Computed values

According to DFT-PBE, GaO$_{4}$TlZn [R3m] (remark: without LO-TO splitting) has a maximum zone-center phonon frequency (no LO-TO splitting) of 573 cm⁻¹.
At the DFT-PBE level, NbO$_{4}$Ti [Cmmm] (remark: without LO-TO splitting) shows a maximum zone-center phonon frequency (no LO-TO splitting) of 628 cm⁻¹.
At the PET-OMAD-S (machine-learned potential) level, InSe (indium monoselenide) [I4/mcm] (remark: without LO-TO splitting) shows a maximum zone-center phonon frequency (no LO-TO splitting) of 230 cm⁻¹. Measurements on InSe (gamma (layered), R3m) find a highest zone-centre phonon of 227 cm⁻¹ (Raman).
At the SevenNet-l3i5 (machine-learned potential) level, a sheet of ZrS2 (+0.75% biaxial strain in its plane) (remark: without LO-TO splitting) shows a maximum zone-center phonon frequency (no LO-TO splitting) of 349 cm⁻¹.
At the DFT-r2SCAN level, CdSSeZn [P3m1] (at 6 gigapascals) (remark: without LO-TO splitting) shows a maximum zone-center phonon frequency (no LO-TO splitting) of 314 cm⁻¹.
According to DFT-PBEsol, CuPt-ordered In2SbAs [R3m] (remark: without LO-TO splitting) has a maximum zone-center phonon frequency (no LO-TO splitting) of 208 cm⁻¹.
According to DFT-PBEsol, double perovskite Ba$_{2}$NbO$_{6}$Sc (remark: without LO-TO splitting) has a maximum zone-center phonon frequency (no LO-TO splitting) of 794 cm⁻¹.
According to PET-MAD-S 1.6 (machine-learned potential), ordered TiSi$_{0.5}$Ge$_{0.5}$ [C2/m] (under biaxial strain of +2.4% in the (001) plane, other dimensions fixed) (remark: without LO-TO splitting) has a maximum zone-center phonon frequency (no LO-TO splitting) of 340 cm⁻¹.